DFT results

[DFT-LDA] L21 VCo2Al: total magnetic moment per atom = 0.42 μB/atom; vs measured: saturation moment per atom 0.46 μB (L2_1)
[DFT (PBE)] hcp copper: lowest optical-branch frequency at the BZ center (negative for an imaginary mode) = 103.0 cm⁻¹
[DFT (PBE)] cubic Ag3Sn in Pm-3m: volumetric mass density = 9.464 g cm⁻³, average nearest-neighbour interatomic distance = 3.016 Å, cell length a = 4.265 Å, average Ag-site bond length (12 nearest neighbors) = 3.016 Å; vs measured: Ag3Sn (Cu3Ti type (oP8), Pmmn): density 9.93 g/cm³
[DFT (PBE)] CuGaSTe in I212121, -2.4% biaxial strain in the (010) plane: atomic volume = 23.0 Å³ per atom
[MACE-MPA-0 (machine-learned potential)] tetragonal BaNi2PAs in P4mm, under uniaxial strain of +1.6% in the [110] direction: atomic volume = 19.5 Å³ per atom
[GW (G0W0@PBEsol)] hexagonal CsBa2PI2 in P-6m2, under +2.25% shear between [0001] and [11-20]: calculated direct band gap = 2.210 eV
[DFT (PBE)] trigonal NbWS3Te in P3m1, biaxially strained by -3% in the (0001) plane: near-Fermi-level density of states (DOS, window half-width ≈ 0.2 eV) = 0.310 states/eV per atom
[DFT (PBE)] rhombohedral Mn3Fe3GaSi in R3m, under uniaxial strain of +0.5% in the [0001] direction (remark: doubtful): calculated energy band gap = 0.00 eV
[PBE0@PBE] rhombohedral CaMgPBr in R3m: calculated direct band gap = 3.451 eV
[HSE06@PBE] Pt3Se4S2, two-dimensional structure: electron affinity (EA) = 4.27 eV
[DFT (PBEsol)] orthorhombic Be2SbTaAs4 in Pmm2: atomic volume = 21.7 Å³ per atom
[DFT (PBE)] rhombohedral Mg3ZnO4 in R-3m, biaxially strained by -2% in the (0001) plane: electron effective mass m* = 0.35 m_0
[DFT (r2SCAN)] tetragonal MgZn3Sb2S in P4/mmm: near-Fermi-level density of states (DOS, window half-width ≈ 0.2 eV) = 0.319 states/eV per atom
[PBE+D3(BJ)] hexagonal ReSTe in P-6m2: near-Fermi-level density of states (DOS, window half-width ≈ 0.2 eV) = 0.822 states/eV per atom, spin polarization near the Fermi level = 5.48 %, largest atomic spin magnetic moment = 0.296 μB
[EAM (force field)] CoAlCu2 in P4mm (remark: doubtful: it relaxed to a cell whose proportions differ from the given one's by over 8%): atomic volume = 12.8 Å³ per atom
[DFT (r2SCAN)] CuAlTe2 in I-42d: calculated direct band gap = 1.708 eV; vs measured: band gap 2.06 eV
[r2SCAN+D3(BJ)] orthorhombic Hf2S3Se in Imm2: atomic volume = 22.8 Å³ per atom
[DFT (PBEsol)] rhombohedral In5P2As3 in R3m, under biaxial strain of +1.5% in the (11-20) plane, other dimensions fixed: average nearest-neighbour interatomic distance = 2.607 Å, d_min(P–first shell) = 2.579 Å, longest P bond length in the first coordination shell = 2.612 Å
[DFT (r2SCAN)] tetragonal Cd3Al in P4/mmm: near-Fermi-level density of states (DOS, window half-width ≈ 0.2 eV) = 0.381 states/eV per atom
[AM05] monoclinic MnCrP8 in C2: ΔHf = -0.36 eV/atom
[WC] PbZnS2 in P-6m2: calculated energy band gap = 0.35 eV
[r2SCAN0] tetragonal zirconium diselenide (ZrSe2) in P42/nmc: calculated direct band gap = 2.135 eV; vs measured: ZrSe2 (P-3m1): smallest direct gap 1.61 eV
[PET-OMat-S (machine-learned potential)] orthorhombic Mg3Cd2Zn3Te8 in Cmm2: bulk modulus B = 37 GPa
[DFT (PBEsol)] B3Al2Sb5 in Imm2: ΔHf = 0.30 eV/atom
[DFT (r2SCAN)] trigonal Ga5Al3S8 in P3m1: calculated direct band gap = 2.492 eV
[DFT (PBEsol)] Ta3Al3C5 in P63/mmc, at 5 GPa: cell length a = 3.221 Å, cell length c = 26.42 Å, volumetric mass density = 9.565 g cm⁻³, average nearest-neighbour interatomic distance = 2.068 Å
[DFT-LDA] CuAu-ordered GaInP2 in P-4m2, +1.6% biaxial strain in the (001) plane: E_strain = 3.883 meV atom⁻¹, mean in-plane stress σ∥ (positive = tensile) = 1.745 GPa
[HSE06@PBE] monoclinic TaSbO5 in Pm, under uniaxial strain of +3.6% in the [010] direction: calculated direct band gap = 2.623 eV
[PET-OMat-S (machine-learned potential)] tetragonal Ba2ZrTiO6 in P4/mmm, biaxially strained by +1.5% in the (001) plane: E_strain = 5.882 meV atom⁻¹, mean in-plane stress σ∥ (positive = tensile) = 4.337 GPa
[SevenNet-0 (machine-learned potential)] trigonal ScLuO3 in P3m1, pressure: 10 GPa: atomic volume = 11.3 Å³ per atom
[PBE+D3(BJ)] In2SeS in P-6m2: bulk modulus B = 28 GPa
[PBE0@PBE] monoclinic CdZn3O4 in Cm, biaxially strained by +1.2% in the (001) plane: calculated energy band gap = 2.67 eV; vs measured: CdZn3O4 (alloy, P63mc): band gap 2.46 eV (film, near-band-edge luminescence)